First-principles data

Crystal	Space group	System	Theory	Remark	Result	experiment
rhombohedral CsLuSeTe	R3m	-	HSE06	-	computed E$_{gap}$ 2.22 eV	-
Ba3Al4O9	R-3m	-	r2SCAN	doubtful	directional harmonic mean hole mass ⟨1/m$_h$*⟩⁻¹ 1.954 m₀	-
orthorhombic Pb$_3$HgSeTe$_3$	Amm2	-	r2SCAN	-	directional harmonic mean hole mass ⟨1/m$_h$*⟩⁻¹ 0.164 m₀	-
cubic GdFe$_2$	F$\bar{4}$3m	-	r2SCAN	doubtful	V/N 16.6 Å^3/atom	-
cubic SrGa$_2$O$_4$	Fd$\bar{3}$m	-	HISS	-	computed E$_{gap}$ 4.74 eV	SrGa2O4 (phase not stated): optical gap = 4.7 eV (optical absorption)
rhombohedral LiFeF$_6$	R$\bar{3}$	on the lattice of LiOsF6	LAK	-	max. atomic spin moment m$_s$ 2.564 Bohr magnetons	-
LaMn2AlGaC	P4mm	-	LDA	-	N(E) within ~0.2 eV of E$_F$ 0.557 states/eV per atom; spin polarization near the Fermi level -26.79 %; max. atomic spin moment m$_s$ 0.715 Bohr magnetons	-
tetragonal Ga$_4$NP$_2$As	P$\bar{4}$m2	-	SCAN0	-	computed lowest direct bandgap 1.872 eV	-
Sb2OSe2	C2/m	-	MACE-MPA-0+D3(BJ) (machine-learned potential)	-	isotropic shear modulus μ (Hill approximation) 14.05 GPa; polycrystalline Young's modulus (Hill) 35.63 GPa; Poisson's ratio (Hill) 0.268	-
rhombohedral Li$_4$AgCl$_5$	R3m	on the lattice of Li4AgBr5	PBEsol	-	lowest zone-centre optic mode frequency (negative when imaginary) 27.54 cm-1; mean electronic dielectric constant ε$_∞$ 2.585; n$_∞$ (orientational average) 1.608; n$_e$ − n$_o$ -0.022	-
monoclinic Au$_2$AsPO$_8$	C2	-	PBEsol	-	V/N 15.1 Å^3/atom	-
GeSi5	Imm2	-2.25% uniaxial strain along [010]	r2SCAN	-	cell length a 3.877 Å; cell length b 11.35 Å; c 5.513 Å; crystallographic density D$_x$ 2.917 g/cm³; nearest-neighbor distance averaged over all atoms 2.342 Å; shortest Ge–neighbor distance in the first coordination shell 2.383 Å	-
rock-salt TaC	Fm$\bar{3}$m	+3% uniaxial strain along [111]	PET-MAD-S 1.6 (machine-learned potential)	-	V/N 11.2 Å^3/atom	unstrained TaC (Fm-3m): volume = 11.04 Å³/atom (diffraction)
tetragonal AlLaZnIn$_2$	I4mm	-	PBEsol	-	V/N 22.6 Å^3/atom	-
orthorhombic ordered In$_{0.5}$Ga$_{0.5}$P$_{0.5}$As$_{0.5}$	Pmm2	-	LDA	-	computed lowest direct bandgap 0.270 eV	-
hexagonal Sn	P$\bar{6}$2m	-	r2SCAN	-	crystallographic density D$_x$ 7.288 g/cm³; nearest-neighbor distance averaged over all atoms 3.219 Å; cell length a 9.271 Å; c 3.270 Å; average distance from the Sn site to the atoms in its nearest-neighbour shell 3.380 Å	Sn (A5, I41/amd): density = 7.3 g/cm³ (298 K)
rhombohedral ordered MgAl$_{0.5}$Ga$_{1.5}$O$_4$	R$\bar{3}$m	-	MS1	-	V/N 10.2 Å^3/atom	-
Cu2ZnCdV2O8	C2/m	-	PBEsol	-	bulk modulus 132 GPa	-
tetragonal Ba$_2$SrCaCu	P4/mmm	-	PBEsol	-	ab-plane ρ × λ 35.28 10⁻¹⁶ Ω m²; ρλ along the c-axis 27.93 10⁻¹⁶ Ω m²; Poisson's ratio (Hill) 0.268; longitudinal acoustic velocity (polycrystalline average) 2.880 km/s; transverse wave speed c$_T$ in a polycrystalline solid 1.622 km/s; Debye temperature (elastic) 151.0 K	-
triclinic Ba$_2$IrBiO$_6$	P$\bar{1}$	-	HSEsol	-	magnetization M 0.20 μ_B/atom	-
orthorhombic VWIr$_2$	Cmmm	-	rMS-RPBEl	-	V/N 14.2 Å^3/atom	-
YSc5N6	P-3m1	-	HSE06	-	V/N 11.8 Å^3/atom	-
orthorhombic MgZnSnO$_4$	Imma	-	PBEsol	-	isotropic shear modulus μ (Hill approximation) 70.69 GPa; polycrystalline Young's modulus (Hill) 182.8 GPa; Poisson's ratio (Hill) 0.293; longitudinal acoustic velocity (polycrystalline average) 6.552 km/s; transverse wave speed c$_T$ in a polycrystalline solid 3.546 km/s; Debye temperature (elastic) 522.0 K	-
orthorhombic In$_2$GeCl$_2$Br$_2$	Immm	-	rVV10	-	lowest zone-centre optic mode frequency (negative when imaginary) -73.62 cm-1	-